Simulation summary

With r²SCAN, we obtain for Fe₂ThB₆ (space group Immm) a formation energy of -0.44 eV/atom.
With LDA, we obtain for Rh₃Ru₃Ge₈ (space group C2) a formation energy of -0.43 eV/atom.
With r²SCAN, we obtain for ScMg6 (space group R-3m) a formation energy of 0.01 eV/atom.
Calculations on LiKGeS₂ (space group P2₁/m) with r²SCAN yield a formation energy of -1.09 eV/atom.
Calculations on SrSnBrF3 (space group P4/nmm) with r2SCAN+rVV10 yield a formation energy of -2.85 eV/atom.
With r²SCAN, we obtain for Hg₃CsAs₂ (space group P-3m1) a formation energy of -0.11 eV/atom.
Calculations on Hg2SnCl6 (space group P-1) with r²SCAN yield a formation energy of -0.92 eV/atom.
With r2SCAN+rVV10, we obtain for AlAuCa (space group Pnma) a formation energy of -0.73 eV/atom.
With HSE06+D3, we obtain for Li₆NI₃ (space group R-3) a formation energy of -1.03 eV/atom.
With r2SCAN+rVV10, we obtain for Mg₂BaLi₂Si₂ (space group R-3m) a formation energy of -0.37 eV/atom.
With r²SCAN, we obtain for PtK₂ (space group I4/mcm) a formation energy of -0.01 eV/atom.
Calculations on CrInS₃ (space group R3c) with r²SCAN yield a formation energy of -0.85 eV/atom.
With r²SCAN, we obtain for CeRuPN (space group P4/nmm) a formation energy of -1.34 eV/atom.
With HSE06, we obtain for ZnCuP (space group F-43m) a formation energy of -0.19 eV/atom.
Calculations on CdNaAs (space group Pnma) with HSE06+D3 yield a formation energy of -0.48 eV/atom.
Calculations on AgCsO₂ (space group Cmcm) with PBEsol yield a formation energy of -0.73 eV/atom.
With r2SCAN+rVV10, we obtain for Mg2CdAs2 (space group I-42d) a formation energy of -0.50 eV/atom.
With HSE06, we obtain for AlCd₂CuTe₄ (space group I-42m) a formation energy of -0.54 eV/atom.
With r2SCAN+rVV10, we obtain for Sn₃SiS₂F₆ (space group P31m) a formation energy of -2.13 eV/atom.
Calculations on lead chlorofluoride (space group P-62m) with HSE06 yield a formation energy of -1.75 eV/atom. Experimentally, PbClF (P4/nmm) has a formation enthalpy of -534.7 kJ/mol, or -1.847 eV/atom (298 K).
With r2SCANh, we obtain for double perovskite barium indium tantalate a formation energy of -2.99 eV/atom.
Calculations on Nb₃CuO₈ (space group P2₁/c) with r2SCAN+rVV10 yield a formation energy of -2.62 eV/atom.
With r2SCAN+D4, we obtain for tungsten disulfide (space group R-3m) a formation energy of -0.91 eV/atom. As measured, WS2 (P63/mmc) has a formation enthalpy of -259.4 kJ/mol (thermochemical tables).
Calculations on CaMg2GaN3 (space group P63mc) with r²SCAN yield a formation energy of -0.88 eV/atom.